Calculated properties

- hexagonal dicobalt silicide in No. 194: DFT (PBEsol) cell volume per atom 10.3 A^3/atom; vs expt.: Co2Si (Pnma): volume = 10.89 Å³/atom (diffraction)